{"compound": "monoclinic Ba2LaNbO6", "space_group": "C2/m", "method": "r2SCAN+D3(BJ)-ATM", "atomic volume [Å3/atom]": 16.1, "expt.": "volume = 16.10 Å³/atom (diffraction)"}
{"compound": "TiNbNi", "space_group": "Ima2", "method": "PBEsol", "N(E) within ~0.2 eV of EF [states/eV per atom]": 1.060, "VRH shear modulus G [GPa]": 48.13, "Hill Young's modulus EH [GPa]": 132.6, "direction-averaged ωp [eV]": 3.183, "directionally averaged resistivity–mean free path product [10⁻¹⁶ Ω m²]": 12.22, "isotropic Poisson ratio (VRH)": 0.378}
{"compound": "monoclinic SrNbF7", "space_group": "P2_1/m", "method": "PBEsol", "transverse sound velocity vt of the polycrystalline aggregate [km/s]": 2.470, "Debye temperature derived from elastic moduli [K]": 348.0}
{"compound": "hexagonal Ti2Si", "space_group": "P6_3/mmc", "method": "PBEsol", "atomic volume [Å3/atom]": 14.7}
{"compound": "half-Heusler lithium zinc nitride", "system": "-0.5% uniaxial strain parallel to [111]", "method": "PBEsol", "minimum optical phonon frequency ω_min at the Γ point (imaginary modes negative) [cm^-1]": 339.6, "Tr(κL)/3 at 300 K [W m-1 K-1]": 15.43, "phonon thermal conductivity κph in the plane normal to c at 300 K [W m-1 K-1]": 15.20, "κL along the c axis at 300 K [W m-1 K-1]": 15.89, "directionally averaged lattice thermal conductivity at 300 K without isotope scattering [W m-1 K-1]": 18.31}
{"compound": "orthorhombic Mo2Pb3Sb", "space_group": "Fmm2", "system": "keeping the Mo2Sn3Sb lattice", "method": "PBEsol", "minimum optical phonon frequency ω_min at the Γ point (imaginary modes negative) [cm^-1]": 70.83}
{"compound": "rhombohedral ordered InAs0.4Sb0.6", "space_group": "R3m", "method": "AM05", "computed band-gap energy [eV]": 0.00, "expt.": "InAs0.4Sb0.6 (alloy, F-43m): optical gap = 0.1 eV (298 K, approximate composition of gap minimum; may be raised by Moss-Burstein shift, optical absorption)"}
{"compound": "rhombohedral Sr2Pd3In", "space_group": "R-3m", "system": "keeping the Ca2Pd3In lattice", "method": "PBEsol", "minimum optical phonon frequency ω_min at the Γ point (imaginary modes negative) [cm^-1]": 80.23}
{"compound": "Sc2SnTe4", "space_group": "Cmmm", "method": "r2SCAN", "minimum optical phonon frequency ω_min at the Γ point (imaginary modes negative) [cm^-1]": 54.85}
{"compound": "CaCuMnGe2", "space_group": "I-4m2", "method": "PBEsol+SOC", "total magnetic moment per atom [μB/atom]": 0.68}
{"compound": "monoclinic Sn2GePb5", "space_group": "Pm", "method": "r2SCAN", "N(E) within ~0.2 eV of EF [states/eV per atom]": 0.181}
{"compound": "tetragonal HfPdCu", "space_group": "P4/nmm", "method": "TPSS", "atomic volume [Å3/atom]": 15.9}
{"compound": "TaNb2Mo2Rh", "space_group": "I4mm", "system": "at 4 GPa", "method": "optB88-vdW", "computed band-gap energy [eV]": 0.00}
{"compound": "orthorhombic CrSi2 (chromium disilicide)", "space_group": "Fddd", "system": "(001) biaxial strain, ε = +1%", "method": "rev-vdW-DF2", "minimum optical phonon frequency ω_min at the Γ point (imaginary modes negative) [cm^-1]": 176.1}
{"compound": "LiYS2", "space_group": "R-3m", "method": "PBEsol", "atomic volume [Å3/atom]": 19.6}
{"compound": "chalcopyrite CuBS2", "system": "-1% uniaxial strain parallel to [110]", "method": "SCAN", "computed band-gap energy [eV]": 2.02, "expt.": "CuBS2 (I-42d): optical gap = 3.61 eV (at an unstated temperature, by diffuse reflectance, on a powder)"}
{"compound": "orthorhombic Al4NP3", "space_group": "Amm2", "system": "biaxially strained by +1.5% in the (001) plane, cell otherwise fixed", "method": "PBEsol", "mean nearest-neighbor separation [Å]": 2.162, "shortest N–neighbor distance in the first coordination shell [Å]": 1.985, "longest N–X distance (X = first-shell neighbor) [Å]": 2.144}
{"compound": "tetragonal WRu2Ni", "space_group": "P4/mmm", "system": "+2% strain along the [001] axis, no transverse cell relaxation", "method": "optB86b-vdW", "N(E) within ~0.2 eV of EF [states/eV per atom]": 0.668, "mean carrier speed at the Fermi energy [10⁵ m/s]": 4.213, "E_strain [meV/atom]": 6.790, "σ (uniaxial, tension positive) [GPa]": 8.242}
{"compound": "trigonal PbSi5C4Ge2", "space_group": "P3m1", "method": "HSE06", "atomic volume [Å3/atom]": 14.6}
{"compound": "monoclinic GaGeTe (gallium germanium telluride)", "space_group": "C2/m", "system": "+0.75% uniaxial strain parallel to [100]", "method": "r2SCAN+rVV10", "a-axis lattice constant [Å]": 7.069, "unit cell dimension b [Å]": 4.044, "lattice parameter c [Å]": 11.90, "density [g/cm3]": 5.377, "mean nearest-neighbor separation [Å]": 2.503, "shortest Ge–neighbor distance in the first coordination shell [Å]": 2.425, "expt.": "unstrained GaGeTe (rhombohedral, R-3m): density = 5.3 g/cm³ (directly measured, below X-ray density)"}
{"compound": "tetragonal MgSO4 (anhydrous magnesium sulfate)", "space_group": "I-4", "system": "+1% strain along the [001] axis, no transverse cell relaxation", "method": "PET-OMat-S (machine-learned potential)", "E_strain [meV/atom]": 0.151, "σ (uniaxial, tension positive) [GPa]": 0.276}
{"compound": "cubic V6IrAu", "space_group": "Pm-3", "method": "HSE06", "atomic volume [Å3/atom]": 13.6}
{"compound": "trigonal Ga2AlPSb2", "space_group": "P3m1", "method": "PET-OMat-S (machine-learned potential)", "elastic tensor component C44 [GPa]": 26.77, "isotropic Poisson ratio (VRH)": 0.255, "hardness (Vickers, empirical estimate) [GPa]": 4.563, "isotropic aggregate VP [km/s]": 4.515, "transverse sound velocity vt of the polycrystalline aggregate [km/s]": 2.588, "Debye temperature derived from elastic moduli [K]": 285.1}
{"compound": "HfAu2", "space_group": "I4/mmm", "method": "PBEsol", "enthalpy of formation [eV per atom]": -0.61}
{"compound": "GaBiIn2S6", "space_group": "Cm", "method": "PBEsol+D3(BJ)", "atomic volume [Å3/atom]": 22.4}
{"compound": "monoclinic Hf2SnSSe5", "space_group": "Cm", "system": "+3% uniaxial strain parallel to [010]", "method": "PET-OMat-S+D3(BJ) (machine-learned potential)", "minimum optical phonon frequency ω_min at the Γ point (imaginary modes negative) [cm^-1]": 43.39}
{"compound": "orthorhombic PdSbAs", "space_group": "Pmn2_1", "system": "(001) biaxial strain, ε = -0.8%", "method": "r2SCAN", "N(E) within ~0.2 eV of EF [states/eV per atom]": 0.378, "E_strain [meV/atom]": 1.781, "mean in-plane normal stress in the tension-positive convention [GPa]": -1.658}
{"compound": "tetragonal Nb2RuNiSn2", "space_group": "I-42d", "method": "r2SCAN", "a-axis lattice constant [Å]": 6.085, "lattice parameter c [Å]": 12.13, "density [g/cm3]": 8.619, "mean nearest-neighbor separation [Å]": 2.605}
{"compound": "rhombohedral Ga7N3As4", "space_group": "R3", "method": "PBEsol", "mh* (harmonic average over directions) [m0]": 0.763}
{"compound": "tetragonal Nb4CuGa", "space_group": "I422", "method": "SCAN+rVV10", "atomic volume [Å3/atom]": 16.3}
{"compound": "orthorhombic CoPdNi4", "space_group": "Cmmm", "method": "BLYP", "total magnetic moment per atom [μB/atom]": 0.76}
{"compound": "orthorhombic TiMo2TaSi4", "space_group": "Pmm2", "system": "-3% uniaxial strain parallel to [010]", "method": "r2SCAN", "remark": "without LO-TO splitting", "top zone-centre optical mode [cm^-1]": 440}